{"formula": "PtBa", "sg": "Pm-3m", "xc": "DFT (r2SCAN)", "volume per atom [Å³ per atom]": 28.1, "measured": "PtBa (P63/mmc): volume = 30.01 Å³/atom (293 K, diffraction)"}
{"formula": "RuSb", "sg": "Pnma", "xc": "DFT (r2SCAN)", "volume per atom [Å³ per atom]": 18.5, "measured": "volume = 18.15 Å³/atom (diffraction)"}
{"formula": "ZrYSi2", "sg": "P21/m", "xc": "DFT (r2SCAN)", "volume per atom [Å³ per atom]": 19.6}
{"formula": "CsCu2Si", "sg": "P63/mmc", "xc": "r2SCAN+rVV10", "volume per atom [Å³ per atom]": 23.8}